T2-MgAl2C2, Li substituting for Mg (Li_Mg), 1 in 9
functional: r²SCAN+D3(BJ)
remark: doubtful: the k-points may have missed a band edge, or a crossing of bands
theoretical maximum gap around the Fermi energy: 2.265 eV

rhombohedral Al4C3, under -1.5% of biaxial strain in the (0001) plane
functional: PBE0
theoretical maximum gap around the Fermi energy: 2.868 eV
theoretical HOMO-LUMO energy gap ΔEHL: 2.868 eV
measured: unstrained Al4C3 (R-3m): band gap 2.3 eV (single crystal, optical absorption)